{"compound": "Na4Mn3SiO7", "space_group": "P3", "method": "r2SCAN+U", "formation enthalpy [eV/atom]": -1.97}
{"compound": "CaLaCu2O4", "space_group": "Pmma", "method": "DFT-HSE06", "formation enthalpy [eV/atom]": -2.01}
{"compound": "MnRu2Al3", "space_group": "P-3m1", "method": "DFT-r2SCAN", "bulk modulus B0 [GPa]": 183}
{"compound": "MgGa2TiO6", "space_group": "P2/c", "method": "DFT-r2SCAN", "density ρ [g/cc]": 4.92, "decomposition energy ΔEd (compound minus competing phases) [meV atom⁻¹]": 24, "cohesive energy of the solid [eV/atom]": 5.56}
{"compound": "Ca2La3Ge5", "space_group": "P21/c", "method": "DFT-r2SCAN", "atomic volume [Å³ per atom]": 26.4}
{"compound": "molybdenum dinitride(10-12)", "space_group": "P-6m2", "method": "DFT-r2SCAN", "remark": "may be polar", "E_surf [J/m²]": 2.49}
{"compound": "chalcopyrite In0.5Al0.5As", "system": "light: sun, lifetime: 1, gap: HSE06, bands: semilocal", "method": "AMSET (on r2SCAN's bands)", "μn in the cell [cm2/V·s]": 2089.5, "hole mobility μp in the solar cell [cm2/V·s]": 125.7}
{"compound": "Zr3O", "space_group": "P6/mmm", "method": "DFT-PBEsol", "bulk modulus B0 [GPa]": 137}
{"compound": "Cu2OF2", "space_group": "Fddd", "method": "r2SCAN+U+rVV10", "largest atom-resolved magnetic moment [Bohr magnetons]": 0.72, "saturation magnetic polarisation Js [T]": 0.00, "energy advantage of parallel spin alignment over the best alternative arrangement [meV per magnetic atom]": -14}
{"compound": "nine-layer rhombohedral barium ruthenate", "method": "DFT-r2SCAN", "remark": "the magnetic order is undecided", "largest atom-resolved magnetic moment [Bohr magnetons]": 0.87, "saturation magnetic polarisation Js [T]": 0.11, "absolute spin polarisation at the Fermi level [%]": 93, "observed": "BaRuO3 (3C cubic perovskite, Pm-3m): saturation moment per atom 0.16 μB"}
{"compound": "FeScTaO5", "space_group": "P21/c", "method": "r2SCAN+U", "density ρ [g/cc]": 6.40, "decomposition energy ΔEd (compound minus competing phases) [meV atom⁻¹]": 29}
{"compound": "strontium carbonate", "space_group": "P-62c", "method": "DFT-r2SCAN", "magnetization M [μB/atom]": 0.00}